Simulation summary

Compound & Space group & System & expt. & Method & Remark & Highest Γ-point phonon frequency [cm⁻¹] \\
\hline
InGaAs2 & P3m1 & -1.5% biaxial strain in the (0001) plane & - & DFT (PBE) & without LO-TO splitting & 237 \\
RbLaAl$_{2}$As$_{2}$ & Pm, No. 6 & - & - & PET-OMAD-S (machine-learned potential) & without LO-TO splitting & 330 \\
NbW & Cmmm, No. 65 & [010] axis strained uniaxially by -0.75% & - & DFT (PBE) & without LO-TO splitting & 225 \\
Ag$_{3}$Ga$_{3}$Sn$_{2}$ & Pmm2, No. 25 & - & - & PET-OMAD-S (machine-learned potential) & without LO-TO splitting & 165 \\
Tl2TeCl6 & Fm-3m & - & - & PET-MAD-S 1.6 (machine-learned potential) & without LO-TO splitting & 303 \\
PtHgSe$_{2}$ & C2/m, No. 12 & - & - & PET-MAD-S 1.6 (machine-learned potential) & doubtful: it relaxed to a cell whose proportions differ from the given one's by over 8%; without LO-TO splitting & 226 \\
ScSbSeTe$_{2}$ & - & 2D form, ε$_{biax}$ = +2.4% in plane & - & DFT (PBE) & without LO-TO splitting & 222 \\
CsCl-type FeRh & - & under biaxial strain of -4.5% in the (001) plane, other dimensions fixed & - & PET-OMat-S (machine-learned potential) & without LO-TO splitting & 255 \\
BiAsO$_{4}$ & I-4, No. 82 & P = 1 GPa & - & DFT (PBEsol) & without LO-TO splitting & 805 \\
ordered ZnSe$_{0.5}$Te$_{0.5}$ & R-3m, No. 166 & - & - & PET-OMAD-S (machine-learned potential) & without LO-TO splitting & 150 \\
Co2GaAl & P4/mmm & +3% uniaxial strain along [110] & - & DFT (PBE) & without LO-TO splitting & 347 \\
La$_{2}$ScAlO$_{6}$ & P4/mmm, No. 123 & - & - & DFT (PBE) & without LO-TO splitting & 721 \\
Bi-I & - & (0001)-plane biaxial strain: +1.5% & unstrained Bi (rhombohedral (A7), R-3m): highest zone-centre phonon = 98 cm⁻¹ (Raman) & DFT (PBEsol) & without LO-TO splitting & 95 \\
Ga$_{3}$N$_{2}$Bi & I-4m2, No. 119 & - & - & PET-OMAD-S (machine-learned potential) & without LO-TO splitting & 636 \\
Al4PAsSb2 & P3m1 & - & - & r2SCAN meta-GGA & without LO-TO splitting & 428 \\
Sc$_{4}$InAlN$_{6}$ & C2/m, No. 12 & [001] axis strained uniaxially by +1% & - & DFT (PBE) & without LO-TO splitting & 655 \\
Sn$_{2}$ZrSiO$_{6}$ & Amm2, No. 38 & - & - & MACE-MPA-0 (machine-learned potential) & without LO-TO splitting & 866 \\
ordered Sn$_{0.1}$Si$_{0.9}$ & I-4m2, No. 119 & - & - & GFN1-xTB (tight binding) & without LO-TO splitting & 457 \\
SrAg$_{2}$Si$_{2}$ & I4/mmm, No. 139 & (001)-plane biaxial strain: -2% & - & PET-OMAD-S (machine-learned potential) & without LO-TO splitting & 414 \\
Ga$_{5}$P$_{2}$As$_{2}$Sb & Imm2, No. 44 & - & - & SevenNet-l3i5+D3(BJ) (machine-learned potential) & without LO-TO splitting & 337 \\
ordered AlP$_{0.25}$As$_{0.75}$ & Amm2, No. 38 & - & - & GFN1-xTB (tight binding) & without LO-TO splitting & 393 \\
IrRh & P4/mmm, No. 123 & (001)-plane biaxial strain: -2.25% & - & vdW-DF-cx & without LO-TO splitting & 227 \\
ordered Si$_{0.5}$Ge$_{0.5}$ & Imm2, No. 44 & (001)-plane biaxial strain: +2% & Si0.5Ge0.5 (diamond-type random alloy, Fd-3m): highest zone-centre phonon = 490 cm⁻¹ (film, 300 K, Raman scattering) & Tersoff (force field) & without LO-TO splitting & 485 \\
Sc$_{2}$InGaS$_{6}$ & P-3m1, No. 164 & - & - & DFT (PBE) & without LO-TO splitting & 413 \\